## trigonal BiPbPtO₆ (P312)
PBEsol results
volume per atom: 14.0 A^3/atom

## tetragonal Ga₃Sc₂La (P4/mmm), -1.6% biaxial strain in the (001) plane
HISS results
volume per atom: 20.8 A^3/atom

## tetragonal SnAg₂Mg (P4/mmm)
PBEsol results
volume per atom: 18.9 A^3/atom

## monoclinic Cu₂GeS₃, +0.75% biaxial strain in the (001) plane
PBEsol results
volume per atom: 18.1 A^3/atom

## Pd2CuAgSn8 (I4/mmm)
PBEsol results
volume per atom: 22.8 A^3/atom

## orthorhombic PdSr₃Ba₂ (Immm), -0.8% biaxial strain in the (001) plane
HSE06 results
volume per atom: 51.4 A^3/atom

## MgAu2Al (P4/mmm)
PBEsol results
volume per atom: 16.6 A^3/atom

## tetragonal NiRh₂MgC (P4/mmm)
LDA results
volume per atom: 11.9 A^3/atom

## tetragonal Al₅P₂AsN₂ (I4̄m2)
vdW-DF3-opt1 results
volume per atom: 16.2 A^3/atom

## hexagonal Ag₃Ni₂Ti₃ (P6̄2m)
r²SCAN+rVV10 results
volume per atom: 15.1 A^3/atom

## cubic GaCu₇ (Fm3̄m)
r2SCAN results
volume per atom: 11.8 A^3/atom

## orthorhombic CaSr₂BaS₄ (Cmmm)
vdW-DF-C09 results
volume per atom: 26.9 A^3/atom

## Cu3Zn2Al (Cmmm)
SG4 results
volume per atom: 12.5 A^3/atom

## Sc2InY3N6 (P-3m1)
GAM results
volume per atom: 13.6 A^3/atom

## 1T-PdSe2 (P-3m1)
HSE12s results
volume per atom: 20.3 A^3/atom
expt.: PdSe2 (Pbca): volume = 21.20 Å³/atom (diffraction)

## NiGe (Pmmn)
BEEF-vdW results
volume per atom: 13.5 A^3/atom
expt.: NiGe (Pnma): volume = 13.40 Å³/atom (diffraction)